Calculated properties

1. In3GaPAs3 in Cm, +2% equibiaxial strain in (001), other strain components zero: BEEF-vdW strain energy 7.581 meV/atom, average in-plane normal stress (+ tensile, − compressive) 2.139 GPa
2. K2Ga2S3Se in R3m: r2SCAN+D3(BJ) formation energy per atom -0.7 eV per atom
3. antiperovskite Ba3SnO in Pm-3m, under biaxial strain of +2.4% in the (110) plane: rSCAN strain energy 8.949 meV/atom, average in-plane normal stress (+ tensile, − compressive) 1.895 GPa
4. Sc2Fe9Ga intermetallic in P4/mmm: GGA-PBEsol total magnetic moment per atom 1.7 μB/atom
5. SrAg2GeS2Se2 in P1, -3% equibiaxial strain in (010), other strain components zero: r²SCAN calculated VBM–CBM gap 0.5 eV
6. Au2ZnSiSe2Te2 in C2: GGA-PBEsol me* 0.24 m_e
7. LiCa2AgCl6 in R3, at 0.5 GPa: vdW-DF direction-averaged hole mass mh (harmonic mean) 3.432 m_e
8. SnReF6 (tin rhenium fluoride) in R-3, lattice parameters set to PbReF6 values: GGA-PBEsol (remark: doubtful) direction-averaged hole mass mh (harmonic mean) 2.795 m_e
9. 1T-silicon ditelluride, uniaxially strained by +1.5% along [11-20]: LDA calculated VBM–CBM gap 0.0 eV
10. SrPbGeSe4 in Ama2: GGA-PBEsol energy at which optical absorption first reaches 10 per micrometre 1.924 eV, reflectance at 589 nm 38.04 %, n(589 nm) 4.080, extinction coefficient k at 589 nm 0.730, n(193 nm) 1.577, extinction coefficient k at 193 nm 2.083
11. chalcopyrite silver aluminum diselenide, +1% equibiaxial strain in (001), other strain components zero: AM05 strain energy 1.839 meV/atom, average in-plane normal stress (+ tensile, − compressive) 1.216 GPa
12. titanium(IV) selenide (TiSe2) in R-3m, at a pressure of 4 GPa: r2SCAN+D3(BJ) cell volume per atom 22 Å3/atom [experiment: TiSe2 (P-3m1) at ambient pressure: volume 21.80 Å³/atom (diffraction)]
13. M'-lutetium orthotantalate: GGA-PBEsol calculated VBM–CBM gap 4.0 eV
14. RbVS2O8 in C2/m, lattice parameters set to KVS2O8 values: HSE total magnetic moment per atom 0.2 μB/atom
15. V3Cu intermetallic in Pm-3m: LAK D(E) averaged from about 0.2 eV below to about 0.2 eV above EF 1.527 states/eV per atom, avg. Fermi velocity vF 2.323 10⁵ m/s
16. Ba3Cd4Ge2 (barium cadmium germanide) in C2/m: r²SCAN formation energy per atom -0.5 eV per atom
17. dilead silicate (Pb2SiO4) in Pnma: r²SCAN formation energy per atom -2.1 eV per atom [experiment: Pb2SiO4 (phase not stated): formation enthalpy -312.7 kcal/mol (298 K)]
18. UPt2In intermetallic in Fm-3m: MS0 (remark: not the ground state) D(E) averaged from about 0.2 eV below to about 0.2 eV above EF 1.326 states/eV per atom, avg. Fermi velocity vF 2.895 10⁵ m/s, spin polarisation near the Fermi level 54.36 %, largest atomic spin magnetic moment 1.654 μ_B
19. Sr2UCu2S5 in C2/m, +2% uniaxial strain along [001]: r²SCAN largest atomic spin magnetic moment 2.088 μ_B
20. Ti7Mn2 intermetallic in C2/m: TM (remark: doubtful: it includes the strain energy of another functional's geometry) formation energy per atom -0.1 eV per atom
21. Ca4PdCuZn2 intermetallic in P-6m2: rVV10 (remark: without LO-TO splitting) highest-frequency Γ mode without LO–TO splitting 208 cm^-1
22. Na2YAsO4 in P2/m: GGA-PBEsol cell volume per atom 13 Å3/atom
23. USn in R-3m, +1.6% uniaxial strain along [0001]: HSE (remark: doubtful: it relaxed to a cell whose proportions differ from the given one's by over 8%) calculated VBM–CBM gap 0.0 eV
24. Au2Ge3 (gold germanide) in P6_3/mmc: rVV10 D(E) averaged from about 0.2 eV below to about 0.2 eV above EF 0.483 states/eV per atom
25. Ta3TiC2Si2 in P3m1: r²SCAN ρ_calc 10.32 g/cm^3, mean nearest-neighbour distance 2.294 angstrom, unit-cell edge length a 3.159 angstrom, lattice constant c 12.48 angstrom, ⟨dNN⟩ (Si site, 6-fold coordination) 2.650 angstrom
26. Pd3Ni3GeSi5 in P4mm, uniaxially strained by -1.2% along [110]: HSE12s D(E) averaged from about 0.4 eV below to about 0.4 eV above EF 0.226 states/eV per atom, strain energy 1.497 meV/atom, stress along the uniaxial loading direction (positive for tension) -3.130 GPa
27. Ca3Sn2O7 in I4/mmm: GGA-PBEsol formation energy per atom -2.3 eV per atom
28. B2 iron monosilicide, +1.5% equibiaxial strain in (111), other strain components zero: GGA-PBEsol strain energy 8.055 meV/atom, average in-plane normal stress (+ tensile, − compressive) 8.039 GPa
29. ZrTiS4 (zirconium titanium sulfide) in P2/m, under biaxial strain of -1.5% in the (100) plane: TPSS calculated VBM–CBM gap 0.2 eV
30. Fe3Co3Mn2 intermetallic in Fmmm: RPA@PBEsol (remark: doubtful: it includes the strain energy of another functional's geometry) formation energy per atom 0.0 eV per atom
31. CsCl-type RhMn: TM D(E) averaged from about 0.2 eV below to about 0.2 eV above EF 0.721 states/eV per atom, avg. Fermi velocity vF 4.233 10⁵ m/s, spin polarisation near the Fermi level 81.36 %, largest atomic spin magnetic moment 3.470 μ_B [experiment: RhMn (tetragonal CuAu (L1_0) type, P4/mmm): ordered moment 2.3 μB (for Mn, 77 K, neutron diffraction)]
32. Ta3Co2Mo4 in P-3m1: EAM (force field) C44 71.25 GPa, isotropic Poisson ratio (VRH) 0.317, aggregate compressional wave velocity VP 4.918 km/s, vt (polycrystal) 2.546 km/s, θD^el 340.1 K